DFT results

Task: estimate the r²SCAN result for Ca6SnO8 in Fm-3m.
Answer: bulk modulus 108 GPa

Task: estimate the r²SCAN result for the (111) surface of BaPdPtTlIn in P4/nmm.
Answer: surface energy 0.75 J/m²

Task: estimate the r²SCAN result for LaNb8O14 in Pbam.
Answer: elongation of the equilibrium shape 1.01, flatness of the equilibrium shape 1.07, share of the equilibrium shape on its main form of face 34 %, mean surface energy of the equilibrium shape 1.51 J/m², formation energy of a 5 nm particle -2.634 eV per atom and sphericity of the equilibrium shape 0.94

Q: What does r²SCAN+U, scaled to measurement give for zinkosite (ZnSO4)?
A: The energy of Mn²⁺'s emission from r2SCAN+U is 1.81 eV.

Task: estimate the r²SCAN result for the (031) La3AlC surface in Imma.
Answer: surface energy 0.81 J/m²

Q: What does r²SCAN+rVV10 give for Cu3PO4 in P-3m1?
A: The density is 5.36 g/cm³, the energy above competing phases is 104 meV/atom and the cohesive energy is 4.70 eV/atom.

Task: estimate the r²SCAN result for Ti2Sn2N in P-3m1.
Answer: density 6.37 g/cm³, energy above competing phases 145 meV/atom, cohesive energy 4.93 eV/atom and states at Fermi level 0.48 per eV per atom

Task: estimate the r²SCAN result for KCuZnTiSe3S in P1.
Answer: shear modulus 9 GPa and Young's modulus 24 GPa

Q: What does r²SCAN give for Li2MgHf2N4 in P6_3/mmc?
A: The volume is 10.6 Å³ per atom.

Task: estimate the r²SCAN result for Al32SbN31 in P-43m.
Answer: shear modulus 122 GPa and Young's modulus 304 GPa

Task: estimate the r²SCANh result for Ca7Ta16TeO48 in I-42m.
Answer: magnetic moment 0.00 μB per atom

Q: What does r²SCAN give for Y5Sn3 in P63/mcm?
A: The volume is 28.6 Å³ per atom.
In the lab, it shows a volume of 28.03 Å³/atom (diffraction).